## epsilon-Ti2N [P42/mnm]
LDA results
density of states within about 0.2 eV of the Fermi energy: 0.470 states/eV per atom

## hcp Co, (0001) biaxial strain, ε = +1.2%
PBEsol results
density of states within about 0.2 eV of the Fermi energy: 0.854 states/eV per atom
spin polarisation near the Fermi level: -62.39 %
max. atomic spin moment ms: 1.597 Bohr magnetons
E(ε) − E(0): 4.311 meV/atom
mean in-plane normal stress in the tension-positive convention: 5.805 GPa
lab value: unstrained Co (P63/mmc): ordered moment = 1.71 μB (powder, for Co)

## hafnium molybdenum selenide (HfMoSe5) [I4mm, No. 107], at a pressure of 3 GPa
WC results
density of states within about 0.2 eV of the Fermi energy: 0.603 states/eV per atom

## Sc2PCl3 [P4/mmm, No. 123]
PBEsol results
density of states within about 0.2 eV of the Fermi energy: 0.314 states/eV per atom

## CrFeHgZn [P4mm]
MS2 results
remark: not the ground state
density of states within about 0.2 eV of the Fermi energy: 0.464 states/eV per atom
average band velocity magnitude at EF: 4.404 10⁵ m/s
spin polarisation near the Fermi level: -24.72 %
max. atomic spin moment ms: 3.256 Bohr magnetons

## CoB [Pnma], at 2.5 GPa
r²SCAN results
remark: doubtful
density of states within about 0.2 eV of the Fermi energy: 0.175 states/eV per atom

## lead copper mercury oxide (Pb2CuHgO4) [P4/mmm, No. 123]
WC results
density of states within about 0.2 eV of the Fermi energy: 0.113 states/eV per atom

## rock-salt InAs
revPBE results
density of states within about 0.2 eV of the Fermi energy: 0.640 states/eV per atom
average band velocity magnitude at EF: 7.597 10⁵ m/s
G_VRH: 24.42 GPa
polycrystalline Young's modulus (Hill): 64.23 GPa
energy relative to zinc blende: 222.0 meV/atom
Poisson's ratio (Voigt–Reuss–Hill average): 0.315
lab value: InAs (F-43m): Young's modulus = 74 GPa, Poisson's ratio = 0.28 (polycrystal); InAs (zincblende, F-43m): shear modulus = 31.4 GPa (isotropic polycrystal average)

## SiC [Pmma, No. 51]
RPBE results
density of states within about 0.2 eV of the Fermi energy: 0.203 states/eV per atom
average band velocity magnitude at EF: 7.897 10⁵ m/s

## potassium tantalum niobium sulfide (K2TaNbS6) [Pmm2, No. 25]
PBE results
density of states within about 0.2 eV of the Fermi energy: 0.128 states/eV per atom

## tetragonal SnO, (001) biaxial strain, ε = -0.75%
r2SCAN+rVV10 results
density of states within about 0.2 eV of the Fermi energy: 0.044 states/eV per atom
E(ε) − E(0): 1.308 meV/atom
mean in-plane normal stress in the tension-positive convention: -1.465 GPa

## Co2Pd [P-3m1], +1.5% biaxial strain in the (0001) plane
SCAN results
density of states within about 0.2 eV of the Fermi energy: 0.759 states/eV per atom
average band velocity magnitude at EF: 4.043 10⁵ m/s
spin polarisation near the Fermi level: -64.88 %
max. atomic spin moment ms: 1.944 Bohr magnetons

## Hf3CN2 [P-3m1, No. 164]
TPSS results
density of states within about 0.2 eV of the Fermi energy: 0.267 states/eV per atom

## copper telluride (Cu3Te2) [P4mm, No. 99], (001) biaxial strain, ε = +4.5%
r2SCAN+D4 results
density of states within about 0.2 eV of the Fermi energy: 0.458 states/eV per atom

## CdSiBi2 [P3m1, No. 156]
PBE results
remark: doubtful
density of states within about 0.2 eV of the Fermi energy: 0.444 states/eV per atom

## Fe2Co2PtNi3 [Pmm2], -0.8% uniaxial strain along [100]
PBE results
density of states within about 0.2 eV of the Fermi energy: 0.745 states/eV per atom
spin polarisation near the Fermi level: -58.19 %
max. atomic spin moment ms: 2.976 Bohr magnetons
E(ε) − E(0): 0.401 meV/atom
longitudinal stress in uniaxial tension (+) or compression (−): -1.217 GPa

## layered perovskite Sr2RuO4 [I4/mmm]
PBEsol results
density of states within about 0.2 eV of the Fermi energy: 0.479 states/eV per atom

## ReSSe, sheet
LDA results
density of states within about 0.2 eV of the Fermi energy: 0.541 states/eV per atom

## TiNiGe [P4/nmm]
RPBE results
density of states within about 0.2 eV of the Fermi energy: 0.493 states/eV per atom

## CoNiGeSi [P4mm, No. 99], (100) biaxial strain, ε = +3%
PBEsol results
density of states within about 0.2 eV of the Fermi energy: 0.520 states/eV per atom
average band velocity magnitude at EF: 3.187 10⁵ m/s
E(ε) − E(0): 8.344 meV/atom
mean in-plane normal stress in the tension-positive convention: 3.487 GPa

## CuGeO2 [P4/nmm], at 7.5 GPa
PBEsol+U results
density of states within about 0.2 eV of the Fermi energy: 0.300 states/eV per atom

## NiAs-type TiTe
PBE results
density of states within about 0.2 eV of the Fermi energy: 0.787 states/eV per atom

## NiAg [Cmmm]
PBE results
remark: doubtful
density of states within about 0.2 eV of the Fermi energy: 1.103 states/eV per atom
spin polarisation near the Fermi level: -61.70 %

## Sn-Bi compound SnBi [Cmce, No. 64], -2.25% [010] uniaxial strain, lateral dimensions fixed
RPBE results
density of states within about 0.2 eV of the Fermi energy: 0.543 states/eV per atom